First-principles data

- CoC$_{2}$N$_{2}$S$_{2}$ in C2/m, no. 12: DFT (LDA) calculated electronic band gap 0.00 eV; vs experiment: band gap 3.2 eV (powder, diffuse reflectance)
- Pb4SnS5 in Immm, (010) surface, 11.6 Å film: DFT (LDA) calculated electronic band gap 0.83 eV; vs experiment: bulk Pb0.8Sn0.2S (alloy, Pnma): band gap 1.22 eV (295 K, diffuse reflectance)
- HfTiN$_{2}$O in Cc, no. 9: DFT-PBE calculated electronic band gap 1.77 eV
- Hf$_{2}$Se$_{3}$S in Cm, no. 8: PBE+D3(BJ) calculated electronic band gap 0.38 eV; vs experiment: Hf2Se3S (alloy, P-3m1): band gap 1.35 eV (300 K, optical absorption edge)
- D03 Mg$_{3}$La (110), 10.5 Å film: DFT-r2SCAN calculated electronic band gap 0.00 eV; vs experiment: bulk Mg3La (Fm-3m): band gap 0 eV (a metal, no gap)
- alpha-LiAlO$_{2}$ (11-20) in R-3m, no. 166, 5.6 Å film: PBE0@PBE calculated electronic band gap 5.88 eV
- TiVO$_{4}$ in Pmc2$_{1}$, no. 26: LAK calculated electronic band gap 0.00 eV
- diamond-cubic Ge in Fd-3m, (111) surface, 6.7 Å film, hydrogen-capped: DFT-HSE06 calculated electronic band gap 1.26 eV
- As2Se3 in R-3m, sheet, 2 layers: DFT-HSE06 calculated electronic band gap 0.85 eV; vs experiment: bulk As2Se3 (amorphous): optical gap 1.8 eV (approximate)
- anticotunnite Na$_{2}$S (001), 4.2 Å film: PBE+D4 calculated electronic band gap 1.58 eV
- LuAlO$_{3}$ in R3c, no. 161: DFT-PBE calculated electronic band gap 4.99 eV
- HfTi$_{5}$Cr$_{2}$N$_{8}$ in I4/mmm, no. 139: DFT-r2SCAN (remark: not the ground state) calculated electronic band gap 0.00 eV